compound; symmetry; system; functional; result; experimental value
InCd2LiSe2S2; Fmm2, no. 42; -; GGA-PBEsol; calculated band gap 1.30 eV; -
CuNi7; Fm-3m, no. 225; at the lattice parameters of Ni7Ag; HSE; "density of states within about 0.2 eV of the Fermi level 0.342 states/eV per atom; spin polarisation near the Fermi level -22.06 %; largest spin moment on one atom 1.076 μB"; -
rhombohedral LaAlO3; R-3c; +1.5% shear strain between [1-100] and [11-20]; QSGW; calculated smallest direct gap 6.183 eV; unstrained LaAlO3 (R-3c): band gap 5.6 eV (single crystal, optical measurement)
RuB2; Pmmn; +1% biaxial strain in the (010) plane, other dimensions held; r²SCAN; "density of states within about 0.2 eV of the Fermi level 0.200 states/eV per atom; Drude plasma energy (mean over directions) 3.593 eV; resistivity times mean free path, ρλ (mean over directions) 19.82 10⁻¹⁶ Ω m²; energy relative to the unstrained cell 4.018 meV/atom; mean in-plane stress, positive in tension 6.967 GPa"; -